Simulation summary

Formula  Space group  System  Method  Remark  Result  experiment
orthorhombic ScSi2  Cmcm, no. 63  -  HSEsol  -  near-Fermi-level density of states (DOS, window half-width ≈ 0.2 eV) 0.289 states/eV per atom  -
orthorhombic PbZn2O3  Immm, no. 71  -  HSEsol  -  calculated minimum vertical band gap 2.808 eV; reciprocal of the direction-averaged inverse hole effective mass 0.676 mₑ; G_VRH 54.16 GPa; isotropic Young's modulus in the Voigt–Reuss–Hill (VRH) scheme 144.8 GPa; Poisson's ratio (Hill) 0.337; polycrystalline P-wave velocity 5.024 km/s  -
orthorhombic Nb3VCr2Co2  Pmm2, no. 25  -  r2SCAN  -  average volume per atom 13.7 Å³ per atom  -
Co4Al3Si  P4/mmm  at 2.5 GPa  LDA  -  calculated band gap Eg 0.00 eV  -
monoclinic HfZr2NbTe8  P2/m, no. 10  -  r2SCAN+D3(BJ)  -  formation enthalpy -0.88 eV/atom  -
cubic Mn2CoIn  F-43m, no. 216  -  LDA (VWN)  doubtful  near-Fermi-level density of states (DOS, window half-width ≈ 0.2 eV) 0.524 states/eV per atom; average vF 1.714 10⁵ m/s; DOS spin polarization near EF 28.31 %; largest atomic spin magnetic moment 2.922 Bohr magnetons  -
InGa3Al3As7  R3m  -0.75% biaxial strain in the (0001) plane  PET-OMat-S+D3(BJ) (machine-learned potential)  -  elastic strain energy 1.250 meV per atom; avg. in-plane stress (+ = tension) -1.136 GPa  -
monoclinic YO2  C2/m, no. 12  -  LDA  doubtful: it includes the strain energy of another functional's geometry  formation enthalpy -3.37 eV/atom  -
cubic BaSrLaRuO6  F-43m, no. 216  -  HSE06  not the ground state; doubtful  reciprocal of the direction-averaged inverse hole effective mass 1.883 mₑ  -
rhombohedral ScBiS3  R3c, no. 161  -  PET-OMAD-S (machine-learned potential)  -  G_VRH 24.96 GPa; isotropic Young's modulus in the Voigt–Reuss–Hill (VRH) scheme 66.30 GPa; elastic stiffness c11 98.11 GPa; elastic stiffness c12 54.08 GPa; elastic stiffness c13 48.68 GPa; elastic stiffness c33 82.70 GPa  -
NaSr4Ta3O12  Im-3m  -  HSE06  -  formation enthalpy -2.95 eV/atom  -
alpha-NiMoO4  C2/m, no. 12  -  PBEsol+DMFT  -  calculated band gap Eg 3.06 eV  band gap 2.35 eV (monoclinic alpha-NiMoO4, powder, UV-Vis absorption)
cubic Al3S4  Fd-3m, no. 227  -  PBEsol  -  formation enthalpy -0.97 eV/atom  -
Al2GaP2As  I4mm  +1.5% biaxial strain in the (110) plane, other dimensions held  HSE03  -  calculated band gap Eg 0.00 eV  -
monoclinic LuTaS4  P2/c, no. 13  -  HSE06  -  calculated minimum vertical band gap 1.883 eV; optical transition energy (median) 5.045 eV  -
Zr2C  P-3m1  -  RPA@r2SCAN  -  formation enthalpy -0.68 eV/atom  -
CaFeO2  P4/mmm  at 4 GPa  r2SCAN  -  unit-cell parameter a 3.849 angstrom; length of lattice vector c 3.112 angstrom; crystallographic density Dx 4.607 g cm⁻³; nearest-neighbor distance averaged over all atoms 2.062 angstrom; avg. NN distance at the Fe site (4 neighbors) 1.925 angstrom  CaFeO2 (P4/mmm) at ambient pressure: a = 3.891, c = 3.354 Å (diffraction)
AuHg4  I4/mmm  -  vdW-DF3-opt2  -  near-Fermi-level density of states (DOS, window half-width ≈ 0.2 eV) 0.395 states/eV per atom  -
Ag2YGaGeO6  C2  on the lattice of Ag2InGaGeO6  r2SCAN  -  optical transition energy (median) 8.155 eV  -
monoclinic SnAu2SbBi2  Cm, no. 8  at 1 GPa  PBEsol  -  average volume per atom 26.5 Å³ per atom  -
foordite (SnNb2O6)  -  ε_[100] = -3.6%, uniaxial  r2SCAN  doubtful  me* 1.51 mₑ  -
trigonal VWMoSe6  P3m1, no. 156  -  rVV10  -  G_VRH 28.75 GPa; isotropic Young's modulus in the Voigt–Reuss–Hill (VRH) scheme 71.88 GPa; elastic stiffness c11 155.9 GPa; elastic stiffness c12 41.83 GPa; elastic stiffness c13 16.22 GPa; elastic stiffness c33 48.41 GPa  -
Mn2Pd3Au3  Pmmm  -  MACE-MPA-0 (machine-learned potential)  -  formation enthalpy -0.24 eV/atom  -
tetragonal La5Ag2Sn  I4/mcm, no. 140  -  HSE06  doubtful: it includes the strain energy of another functional's geometry  formation enthalpy -0.40 eV/atom  -
orthorhombic CdPb3SSe3  Amm2, no. 38  ordered variant in Amm2  SevenNet-l3i5 (machine-learned potential)  -  average volume per atom 28.2 Å³ per atom  -
hexagonal LaZnGe  P63/mmc, no. 194  -  r2SCAN+SOC  -  average volume per atom 23.1 Å³ per atom  -
CdPb5S2Se4  P1  on the lattice of CdHg5S2Se4  r2SCAN  doubtful  me* 0.37 mₑ  -
monoclinic SnTeS4  P2/m, no. 10  -  HSE06+D3  -  calculated band gap Eg 1.33 eV  -
cubic Sr2HgGe  Fm-3m, no. 225  -  PBEsol  -  average volume per atom 28.9 Å³ per atom  -
FeCo4Ni4  I4/mmm  -  EAM (force field)  without LO-TO splitting  maximum zone-center phonon frequency (no LO-TO splitting) 275 cm⁻¹  -
C6Cl4O6Ru2  C2/m  at 2 GPa  r2SCAN+rVV10  doubtful  reciprocal of the direction-averaged inverse hole effective mass 3.949 mₑ  -
NiCo  Pm-3m  -  LDA (VWN)  -  near-Fermi-level density of states (DOS, window half-width ≈ 0.2 eV) 1.813 states/eV per atom; average vF 2.006 10⁵ m/s; DOS spin polarization near EF -82.69 %; largest atomic spin magnetic moment 1.638 Bohr magnetons  NiCo (alloy, Fm-3m): ordered moment 1.8 μB (for Co, neutron diffuse scattering)